Simulation summary

| Formula | Space group | Case | Theory | Remark | Result | experiment |
|---|---|---|---|---|---|---|
| LuAlB2O6 | R-3, no. 148 | +1.6% isotropic strain within the (0001) plane | r2SCAN | - | photon energy at which the absorption coefficient reaches 10 μm⁻¹ 6.865 eV; reflectivity R(λ = 589 nm) 8.204 %; RI at 589 nm 1.803; extinction coefficient at 589 nm 0.000; RI at 193 nm 2.200; extinction coefficient at 193 nm 0.017 | - |
| PtTaBr6 | C2/m, no. 12 | - | HSE06 | doubtful: it includes the strain energy of another functional's geometry | ΔE_f -0.71 eV per atom | - |
| Y3Os2Au | P4/mmm | - | HSEsol | - | mean atomic volume 20.2 Å³/atom | - |
| MgZn5Se6 | R3 | - | LDA | - | calculated minimum vertical band gap 1.459 eV | - |
| Ti6C5S | C2/m, no. 12 | - | PBEsol | - | mean atomic volume 10.7 Å³/atom | - |
| Ba2ZrO2Se2 | I4/mmm | on the lattice of Sr2ZrO2Se2 | r2SCAN | - | bulk modulus B 107 GPa | - |
| WCo3 | P-6m2, no. 187 | - | rVV10 | - | magnetic moment 0.98 Bohr magnetons per atom | - |
| iron(II) sulfide (FeS) | P6_3/mmc, no. 194 | - | HSE06 | doubtful: a missing or small moment may come from starting with too little spin, or none | calculated E_g 1.06 eV | FeS (phase not stated): band gap 0.1 eV |
| NaGdRuH6 | F-43m, no. 216 | - | SevenNet-0 (machine-learned potential) | - | longitudinal wave speed c_L in a polycrystal 4.444 km/s; transverse wave speed c_T in a polycrystalline solid 2.304 km/s; Debye characteristic temperature from elastic data 358.0 K | - |
| La2Mn2Al2C | C2/m, no. 12 | - | MACE-MPA-0 (machine-learned potential) | without LO-TO splitting | highest Γ-point phonon frequency 647 cm-1 | - |
| AuCuSnTe3 | P2_1/m, no. 11 | - | vdW-DF2 | - | mean density of states in a window of roughly ±0.4 eV centred on E_F 0.467 states/eV per atom | - |
| carbon dioxide (CO2) | P4_2/mnm, no. 136 | - | optB88-vdW | - | calculated minimum vertical band gap 7.111 eV | - |
| wurtzite ZnS | P63mc | -1.5% biaxial strain in the (11-20) plane | PBEsol | without LO-TO splitting | highest Γ-point phonon frequency 349 cm-1 | unstrained ZnS (F-43m): highest zone-centre phonon 276.9 cm⁻¹ (inelastic neutron scattering at room temperature) |
| TiRh | P4/mmm | +3% uniaxial strain along [001], other dimensions held | LDA | - | average Fermi velocity 3.579 10⁵ m/s; energy relative to the unstrained structure 11.47 meV/atom; σ (uniaxial, tension positive) 8.537 GPa | - |
| C7H5NS5 | P-1, no. 2 | - | HISS | - | calculated minimum vertical band gap 2.130 eV; hole effective mass (harmonic mean over directions) 1.425 m₀ | - |
| Sc2CuInO5 | P3m1, no. 156 | - | r2SCAN | - | mean atomic volume 12.5 Å³/atom | - |
| Mg2Pd2TeSeO12 | C2 | - | HSE06 | - | ρ_calc 5.633 g/cm3; average nearest-neighbour interatomic distance 1.894 angstrom; length of lattice vector a 10.33 angstrom; b-axis length 8.620 angstrom; unit-cell parameter c 4.973 angstrom; β (conventional cell) 118.5 deg | - |
| TaNi2P2 | P-3m1, no. 164 | - | SevenNet-l3i5 (machine-learned potential) | - | ΔE_f -0.67 eV per atom | - |
| InCo2AsP | Fmm2, no. 42 | using the MgCo2AsP cell parameters | HISS | - | calculated E_g 0.00 eV | - |
| body-centered tetragonal tin | I4/mmm, no. 139 | - | r2SCAN | - | mean density of states in a window of roughly ±0.2 eV centred on E_F 0.501 states/eV per atom; average Fermi velocity 16.07 10⁵ m/s; G_VRH 5.88 GPa; Hill-averaged Young's modulus 16.97 GPa; stiffness matrix element C11 59.26 GPa; stiffness matrix element C12 50.67 GPa | Sn (I41/amd): Young's modulus 44.3 GPa (tensile); Sn (β (tetragonal), I41/amd): shear modulus 20.6 GPa |
| Ba3Au2Zn2P4 | P-3m1, no. 164 | - | MACE-MPA-0 (machine-learned potential) | without LO-TO splitting | highest Γ-point phonon frequency 269 cm-1 | - |
| Mg7Se5Te2 | R3m, no. 160 | - | WC | doubtful: it includes the strain energy of another functional's geometry | ΔE_f -1.12 eV per atom | - |
| CdHgZn2Te4 | Cm | - | Stillinger-Weber (force field) | - | mean atomic volume 31.0 Å³/atom | - |
| MnTiCl6 | R-3, no. 148 | - | HSE06 | - | largest single-site spin moment (m_max) 4.573 μB | - |
| P2SSe2 | C2/m | at 0.5 GPa | r²SCAN+D3(BJ) | - | length of lattice vector a 13.40 angstrom; b-axis length 3.495 angstrom; unit-cell parameter c 9.180 angstrom; ρ_calc 3.899 g/cm3; average nearest-neighbour interatomic distance 2.245 angstrom; mean first-shell distance ⟨R⟩ for the P site 2.456 angstrom | - |
| Mg2Cd5Te7 | R3m, no. 160 | +2.25% isotropic strain within the (0001) plane | r2SCAN | - | hole effective mass (harmonic mean over directions) 0.296 m₀; energy relative to the unstrained structure 7.320 meV/atom; avg. in-plane stress (+ = tension) 1.540 GPa | - |
| WNi7 | I4/mmm, no. 139 | using the WPd7 cell parameters | vdW-DF-C09 | - | mean density of states in a window of roughly ±0.2 eV centred on E_F 1.370 states/eV per atom; spin polarisation of the electronic states near the Fermi level -44.28 %; largest single-site spin moment (m_max) 0.668 μB | - |
| GaAl2As3 | P3m1, no. 156 | (0001) biaxial strain, ε_∥ = +3.6%, ε_⊥ = 0 | HSE06 | doubtful: two programs disagree under PBEsol | energy relative to the unstrained structure 31.08 meV/atom | - |
| C7H8O2Te | P-1, no. 2 | under uniaxial strain of +1.5% in the [010] direction, other dimensions fixed | HSE06+D3 | - | average nearest-neighbour interatomic distance 1.201 angstrom; min. O–1NN distance 1.236 angstrom; distance from oxygen to the furthest atom in its first coordination sphere 1.423 angstrom | - |
| GaAl2B2Sb5 | R3m, no. 160 | under an applied pressure of 4 GPa | r2SCAN | - | relative volume change -5.306 % | - |
| ScIrFeB2 | I-4m2, no. 119 | - | HSE06 | - | ΔE_f -0.61 eV per atom | - |
| Pb2CdBr6 | P-31m, no. 162 | uniaxial strain ε = -1% along [11-20] | DSH | - | calculated E_g 4.39 eV | - |